Task: estimate the revM11 result for SrWO4 in C2/c.
Answer: calculated largest spacing between adjacent energy levels near the Fermi level 11.93 eV and calculated gap between the highest occupied and lowest unoccupied levels 11.93 eV

Q: What does DFT (LDA) give for Sc2GeSe4 in I41/amd?
A: The calculated largest spacing between adjacent energy levels near the Fermi level is 0.469 eV and the calculated gap between the highest occupied and lowest unoccupied levels is 0.469 eV.

In the lab, Ga0.5In0.5As (alloy) shows a band gap of 0.8 eV (polycrystal, 100 K, direct, n = 5e16 to 2.5e18 cm-3, photoconductivity).
Task: estimate the GW (G₀W₀@HSE06) result for an aluminum-on-indium substitution (AlIn) (site 1 of 2) in GaInAs2 in Pmm2, no. 25 (substitution level 1/6).
Answer: calculated largest spacing between adjacent energy levels near the Fermi level 1.078 eV and calculated gap between the highest occupied and lowest unoccupied levels 1.078 eV

In experiments on undoped V2ZnO6 (C2/m), the band gap is 2.09 eV (powder, diffuse reflectance).
Task: estimate the hybrid DFT (HSE06) result for a tellurium-on-vanadium substitution (Te(V)) in V2ZnO6 in C2, no. 5 (substitution level 1/8).
Answer: calculated largest spacing between adjacent energy levels near the Fermi level 2.267 eV, calculated gap between the highest occupied and lowest unoccupied levels 1.007 eV, net μ_spin per cell 1 Bohr magnetons and max. atomic spin moment m_s 0.192 Bohr magnetons

Task: estimate the hybrid DFT (HSE06) result for a neutral vacancy on the fluorine sublattice (VF) (site 2 of 3) in MoF5 in C2/c, no. 15 (36-atom host supercell).
Answer: calculated largest spacing between adjacent energy levels near the Fermi level 2.761 eV, calculated gap between the highest occupied and lowest unoccupied levels 1.079 eV, net μ_spin per cell 7 Bohr magnetons and max. atomic spin moment m_s 1.134 Bohr magnetons

In experiments on undoped In2CdS2Se2 (phase not stated), the band gap is 1.95 eV (298 K).
Q: What does SCAN+rVV10 give for a neutral vacancy on the indium sublattice (VIn) (site 1 of 2) in In2CdS2Se2 in C2, no. 5 (35-atom host supercell)?
A: The calculated largest spacing between adjacent energy levels near the Fermi level is 0.408 eV and the calculated gap between the highest occupied and lowest unoccupied levels is 0.000 eV.

Q: What does hybrid DFT (HSE06) give for a neutral vacancy on the phosphorus sublattice (VP) in CrLaP2O8 in P-3, no. 147 (36-atom host supercell)?
A: The calculated largest spacing between adjacent energy levels near the Fermi level is 1.209 eV, the calculated gap between the highest occupied and lowest unoccupied levels is 0.759 eV, the net μ_spin per cell is 4 Bohr magnetons and the max. atomic spin moment m_s is 1.390 Bohr magnetons.

Task: estimate the hybrid DFT (HSE06) result for braggite Pt3PdS4.
Answer: calculated largest spacing between adjacent energy levels near the Fermi level 1.221 eV and calculated gap between the highest occupied and lowest unoccupied levels 1.221 eV

Task: estimate the rSCAN result for a neutral vacancy on the tellurium sublattice (VTe) (site 3 of 3) in HgCd5Se3Te3 in P3m1, no. 156 (36-atom host supercell).
Answer: calculated largest spacing between adjacent energy levels near the Fermi level 0.382 eV and calculated gap between the highest occupied and lowest unoccupied levels 0.382 eV

Q: What does DFT (r2SCAN) give for VCu3Se2Te2 in Cmm2, no. 35?
A: The calculated largest spacing between adjacent energy levels near the Fermi level is 0.697 eV and the calculated gap between the highest occupied and lowest unoccupied levels is 0.697 eV.

Q: What does DFT-PBEsol give for Bi substituting for Sb in SbPS4 in C2221 (1 in 8)?
A: The calculated largest spacing between adjacent energy levels near the Fermi level is 1.715 eV and the calculated gap between the highest occupied and lowest unoccupied levels is 1.715 eV.

Task: estimate the DSH result for a manganese-on-germanium substitution (MnGe) in beta-Ge3N4 (substitution level 1/18) (remark: doubtful).
Answer: calculated largest spacing between adjacent energy levels near the Fermi level 2.261 eV and calculated gap between the highest occupied and lowest unoccupied levels 2.261 eV

Q: What does hybrid DFT (HSE06) give for a neutral vacancy on the cadmium sublattice (VCd) (site 3 of 3) in ZnCd3Te4 in Pm, no. 6 (32-atom host supercell) (remark: doubtful: the moment doesn't fit the electron count, so bands are partly filled on this k-mesh)?
A: The calculated largest spacing between adjacent energy levels near the Fermi level is 1.430 eV, the calculated gap between the highest occupied and lowest unoccupied levels is 0.000 eV, the net μ_spin per cell is 1.25 Bohr magnetons and the max. atomic spin moment m_s is 0.205 Bohr magnetons.

Q: What does hybrid DFT (HSE06) give for S substituting for O (site 2 of 3) in BaO6Cl2 in Fdd2 (1 in 24)?
A: The calculated largest spacing between adjacent energy levels near the Fermi level is 4.803 eV and the calculated gap between the highest occupied and lowest unoccupied levels is 4.803 eV.

Q: What does DFT (r2SCAN) give for LiZrPdAl in F-43m?
A: The calculated largest spacing between adjacent energy levels near the Fermi level is 0.901 eV and the calculated gap between the highest occupied and lowest unoccupied levels is 0.901 eV.

Task: estimate the SCAN0 result for Al2Ga5InSb8 in P1, no. 1.
Answer: calculated largest spacing between adjacent energy levels near the Fermi level 1.228 eV and calculated gap between the highest occupied and lowest unoccupied levels 1.228 eV

Q: What does DFT (r2SCAN) give for a neutral selenium interstitial (Se(i)) in Sn3Ge3Se2Te4 in P1, no. 1 (24-atom host supercell)?
A: The calculated largest spacing between adjacent energy levels near the Fermi level is 0.248 eV and the calculated gap between the highest occupied and lowest unoccupied levels is 0.248 eV.

Task: estimate the WC result for an arsenic-on-oxygen substitution (AsO) (site 3 of 4) in Ga4CaO7 in C2/c, no. 15 (substitution level 1/14).
Answer: calculated largest spacing between adjacent energy levels near the Fermi level 0.662 eV and calculated gap between the highest occupied and lowest unoccupied levels 0.662 eV

Task: estimate the hybrid DFT (HSE06) result for a tungsten-on-rhenium substitution (WRe) (7-fold site) in ReI3 in P2_1/m, no. 11 (substitution level 1/6) (remark: doubtful).
Answer: calculated largest spacing between adjacent energy levels near the Fermi level 0.764 eV

Task: estimate the r²SCANh result for a sulfur-on-iodine substitution (SI) in CaSrNI in P6_3mc, no. 186 (substitution level 1/8).
Answer: calculated largest spacing between adjacent energy levels near the Fermi level 2.691 eV, calculated gap between the highest occupied and lowest unoccupied levels 0.000 eV, net μ_spin per cell 1 Bohr magnetons and max. atomic spin moment m_s 0.317 Bohr magnetons

As measured, WO3 (P21/c) has a band gap of 2.8 eV (n-type).
Task: estimate the TPSS result for WO3 in P-421m.
Answer: calculated largest spacing between adjacent energy levels near the Fermi level 1.267 eV and calculated gap between the highest occupied and lowest unoccupied levels 1.267 eV

As measured, GeSe (Pnma) has a band gap of 1.16 eV (orthorhombic).
Q: What does B3LYP give for α-GeSe?
A: The calculated largest spacing between adjacent energy levels near the Fermi level is 2.027 eV and the calculated gap between the highest occupied and lowest unoccupied levels is 2.027 eV.

Measurements on Zn0.75Mg0.25S (alloy, P63mc) find a band gap of 3.95 eV (film, 300 K, optical transmission).
Task: estimate the hybrid DFT (HSE06) result for a chlorine-on-sulfur substitution (ClS) (site 7 of 8) in Zn3MgS4 in P3m1, no. 156 (substitution level 1/24).
Answer: calculated largest spacing between adjacent energy levels near the Fermi level 2.973 eV and calculated gap between the highest occupied and lowest unoccupied levels 0.000 eV

Task: estimate the DSH result for ScCu4In3O8 in P2/m.
Answer: calculated largest spacing between adjacent energy levels near the Fermi level 2.705 eV and calculated gap between the highest occupied and lowest unoccupied levels 2.705 eV